Relaxed structures from a DFT study of HfS2 (P-3m1) with Cl on 2.08% of the S sites (6.2×10²⁰ cm⁻³); bulk layered crystal, periodic array of neutral dopants, at the undoped r2SCAN+rVV10 lattice

They can include metastable forms, forms that only their symmetry keeps from distorting, and reference structures, such as a clean host or a free molecule. Many lattices were held, and may come from another functional.

A doped cell (1 Cl, 24 Hf and 47 S atoms), relaxed in r2SCAN+rVV10 on the undoped crystal's lattice:
72
Lattice="0 0 11.7602 0 12.5762 0 -10.8913 -6.2881 0" pbc="T T T"
Hf -7.242 0.023 0.014
Hf -9.066 3.117 0.014
Hf -5.473 3.15 0.016
Hf -3.648 6.31 0.015
Hf -5.417 9.438 0.015
Hf -1.825 9.405 0.014
S -7.282 -4.172 1.421
S -9.071 -1.074 1.42
S -5.431 -1.04 1.441
S -3.608 2.115 1.42
Cl 0 2.096 1.435
S -9.102 5.25 1.42
S -5.461 5.249 1.442
S -1.819 5.213 1.42
S 0.001 8.369 1.441
S -1.788 11.538 1.42
S -7.26 2.097 1.464
S -3.63 8.383 1.464
S -9.077 -5.239 4.44
S -7.261 -2.094 4.443
S -3.631 -2.094 4.442
S -9.077 1.049 4.442
S -1.817 1.049 4.44
S -5.446 1.05 4.442
S -7.263 4.194 4.442
S -3.632 4.194 4.442
S -0.001 4.193 4.44
S -5.448 7.339 4.442
S -1.817 7.337 4.442
S -0.001 10.481 4.442
Hf -9.076 -3.142 5.876
Hf -5.446 -3.142 5.876
Hf -7.261 0.002 5.876
Hf -3.633 0.001 5.876
Hf -0.001 0 5.876
Hf -9.077 3.145 5.877
Hf -5.447 3.146 5.876
Hf -1.818 3.146 5.876
Hf -7.261 6.289 5.876
Hf -3.632 6.29 5.876
Hf -0.001 6.29 5.876
Hf -1.816 9.433 5.876
S -7.263 -4.191 7.311
S -9.078 -1.047 7.31
S -5.446 -1.046 7.311
S -1.816 -1.045 7.31
S -7.262 2.098 7.311
S -3.631 2.097 7.31
S -0.001 2.098 7.308
S -9.077 5.243 7.311
S -5.448 5.243 7.31
S -1.816 5.241 7.31
S -3.632 8.386 7.311
S -0.001 8.384 7.31
S -9.097 -5.227 10.329
S -7.226 -2.076 10.291
S -9.071 1.047 10.328
S -5.446 1.054 10.329
S -1.794 1.06 10.329
S -7.264 4.19 10.329
S -3.663 4.211 10.29
S 0 4.169 10.328
S -5.444 7.341 10.329
S -1.82 7.335 10.329
S 0 10.441 10.291
S -3.626 10.478 10.329
Hf -8.974 -3.084 11.67
Hf -1.917 3.203 11.669
Hf 0.001 12.459 11.67
Hf -3.623 0.004 11.756
Hf -7.267 6.293 11.756
Hf 0 6.28 11.756
